Simulation summary

1. stannite Cu₂HgSiTe₄ [I4̄2m, tetragonal]: LDA mean atomic volume 27.0 Å3/atom
2. SrSiN2 [I-42d]: SevenNet-l3i5 (machine-learned potential) mean atomic volume 13.4 Å3/atom [experimental value: SrSiN2 (P21/c): volume = 13.71 Å³/atom (150 K, diffraction)]
3. BiOF [P6₃mc, hexagonal]: r²SCAN mean atomic volume 14.1 Å3/atom [experimental value: BiOF (P4/nmm): volume = 14.66 Å³/atom (diffraction)]
4. Ga₄Al₃Sb₄As₃ [R3m, rhombohedral]: LDA mean atomic volume 25.5 Å3/atom
5. ZrTi₂Ru [P4/mmm, tetragonal]: r2SCAN+rVV10 mean atomic volume 17.0 Å3/atom
6. ZrSeHCl [R3m]: rVV10 mean atomic volume 18.4 Å3/atom
7. In3GaAsPSb2 [Cm], -1.5% biaxial strain in the (001) plane: r²SCAN mean atomic volume 28.9 Å3/atom
8. In3Al2P2Sb3 [R3m]: B3LYP mean atomic volume 30.0 Å3/atom
9. ZrMoGe₂Sb₂ [P4mm, tetragonal]: PET-MAD-S 1.6 (machine-learned potential) mean atomic volume 19.6 Å3/atom
10. HfCr₂SiC₄ [P3m1, trigonal]: HSE06 mean atomic volume 11.4 Å3/atom
11. GeSi₃C₆ [Cm, monoclinic], at 10 GPa: HSEsol mean atomic volume 9.2 Å3/atom
12. CsPbBr3 [Cmcm], +1.2% biaxial strain in the (010) plane: PBEsol mean atomic volume 37.3 Å3/atom [experimental value: unstrained CsPbBr3 (Pnma): volume = 39.83 Å³/atom (diffraction)]